DFT results

We ran r2SCAN on Sr2BC2N2(CN) (space group Cmc21, orthorhombic) and found that its average volume per atom is 16.7 Å³ per atom. When Ti2Nb4Al4C9 (space group R-3m, rhombohedral) is calculated with r2SCAN, the average volume per atom is 11.0 Å³ per atom. When LiMgScIrO6 (space group R3, rhombohedral) is calculated with r2SCAN, the average volume per atom is 10.6 Å³ per atom. We ran r2SCAN on inverse spinel copper(II) gallate (space group Imma, orthorhombic) and found that its average volume per atom is 10.2 Å³ per atom. When LuHfNbO6 (space group Pc, monoclinic) is calculated with PBE, the average volume per atom is 12.2 Å³ per atom. We ran r2SCAN on Ca2Hg3In3 (space group Im-3m, cubic) and found that its average volume per atom is 25.2 Å³ per atom. When In2Pa(PF6)F6 (space group R-3) is calculated with r2SCAN, the average volume per atom is 16.4 Å³ per atom. We ran r2SCAN on NaAlGeO4 (space group Pnma, orthorhombic) and found that its average volume per atom is 9.4 Å³ per atom. We ran HSE06 on NaLi5(CO3)3 (space group C2, monoclinic) and found that its average volume per atom is 10.5 Å³ per atom. We ran HSEsol on LaBS3 (space group Pna21, orthorhombic) and found that its average volume per atom is 20.4 Å³ per atom. When Cs2MgF4 (space group I4/mmm) is calculated with r2SCAN0, the average volume per atom is 18.1 Å³ per atom. When AcBiOTe2 (space group R-3m, rhombohedral) is calculated with r2SCAN+rVV10, the average volume per atom is 30.0 Å³ per atom. We ran r2SCAN on SrCu2As2 (space group I4/mmm, tetragonal) and found that its average volume per atom is 18.9 Å³ per atom. We ran r2SCAN+rVV10 on W2O3Cl4 (space group C2/m, monoclinic) and found that its average volume per atom is 19.9 Å³ per atom. We ran r2SCAN on Li2CuW2O8 (space group P-1, triclinic) and found that its average volume per atom is 10.7 Å³ per atom. Experiment gives Li2CuW2O8 (P-1) a volume of 10.64 Å³/atom (diffraction). When CsCr2F6 (space group Imma, orthorhombic) is calculated with r2SCAN+rVV10, the average volume per atom is 15.7 Å³ per atom. When LiAg3Bi2O6 (space group P6322, hexagonal) is calculated with r2SCAN, the average volume per atom is 15.6 Å³ per atom. When SiBN2H (space group P21, monoclinic) is calculated with r2SCAN, the average volume per atom is 12.1 Å³ per atom. We ran PBE on Pt9B (space group P-31m, trigonal) and found that its average volume per atom is 15.0 Å³ per atom. When ScRh2Be (space group P4/mmm) is calculated with r2SCAN, the average volume per atom is 13.6 Å³ per atom. When Cs2SO4 (space group C2/m) is calculated with PBE, the average volume per atom is 25.9 Å³ per atom. Measurements on Cs2SO4 (Pnma) find a volume of 20.00 Å³/atom (diffraction). When NaVMoO6 (space group Cm, monoclinic) is calculated with r2SCAN, the average volume per atom is 12.9 Å³ per atom. We ran r2SCAN+U on Ca4Mn3O7 (space group C2/m, monoclinic) and found that its average volume per atom is 12.6 Å³ per atom. We ran PBE on TiMn2Pt (space group F-43m, cubic) and found that its average volume per atom is 13.9 Å³ per atom. When LiTl3Sb4O12 (space group P3, trigonal) is calculated with r2SCAN, the average volume per atom is 17.5 Å³ per atom. We ran PBE on MnBe3 (space group Cmmm, orthorhombic) (spin-restricted) and found that its average volume per atom is 8.9 Å³ per atom. We ran r2SCAN on Fe2TiS4 (space group C2/m, monoclinic) and found that its average volume per atom is 16.8 Å³ per atom. When CsTl2MnS4 (space group Amm2, orthorhombic) is calculated with PBE, the average volume per atom is 31.3 Å³ per atom. When CsNiFeF6 (space group Imma) is calculated with r2SCAN+U, the average volume per atom is 15.5 Å³ per atom. We ran r2SCAN on V3N (space group I-42m, tetragonal) and found that its average volume per atom is 10.5 Å³ per atom. When Sr2NbN3 (space group C2/c, monoclinic) is calculated with HSE06, the average volume per atom is 17.6 Å³ per atom. When Cs2Na3TlO4 (space group Ibam, orthorhombic) is calculated with r2SCAN, the average volume per atom is 20.0 Å³ per atom.